* Hg2SeS (P-4m2), -2.4% biaxial strain in the (100) plane: GGA-PBE (remark: without LO-TO splitting) highest-frequency Γ mode without LO–TO splitting 217 1/cm
* Al3Sb2As (I-4m2, #119): optB88-vdW (remark: without LO-TO splitting) highest-frequency Γ mode without LO–TO splitting 347 1/cm
* CaSrAsBr (Pmm2, #25), on the lattice of SrCaAsI: PET-OMat-S (machine-learned potential) (remark: without LO-TO splitting) highest-frequency Γ mode without LO–TO splitting 209 1/cm
* GeSe, sheet, +3% biaxial strain in its plane: GGA-PBE (remark: without LO-TO splitting) highest-frequency Γ mode without LO–TO splitting 235 1/cm
* Ni2KSe2 (I4/mmm, #139), +2% biaxial strain in the (001) plane, other dimensions held: GGA-PBEsol (remark: without LO-TO splitting) highest-frequency Γ mode without LO–TO splitting 225 1/cm
* cubic CdS (F-43m, #216), +2% uniaxial strain along [111], other dimensions held: SevenNet-l3i5 (machine-learned potential) (remark: without LO-TO splitting) highest-frequency Γ mode without LO–TO splitting 208 1/cm [experimental value: CdS (F-43m): highest zone-centre phonon = 246 cm⁻¹ (film, 4.1 nm, 100 K, in situ resonant Raman)]
* ordered Mg0.5Zn0.5S0.75Se0.25 (P3m1, #156), +1.6% biaxial strain in the (0001) plane: GGA-PBEsol (remark: without LO-TO splitting) highest-frequency Γ mode without LO–TO splitting 367 1/cm
* Pb2ZrHfO6 (Pmm2): SevenNet-0 (machine-learned potential) (remark: without LO-TO splitting) highest-frequency Γ mode without LO–TO splitting 750 1/cm